First-principles data

| Crystal | Space group | Case | Functional | Volume [Å³/atom] | lab value |
|---|---|---|---|---|---|
| SO3 | #14 | (001) biaxial strain, ε = +0.75% | rVV10 | 13.4 | unstrained SO3 (P21/c): volume 13.78 Å³/atom (diffraction) |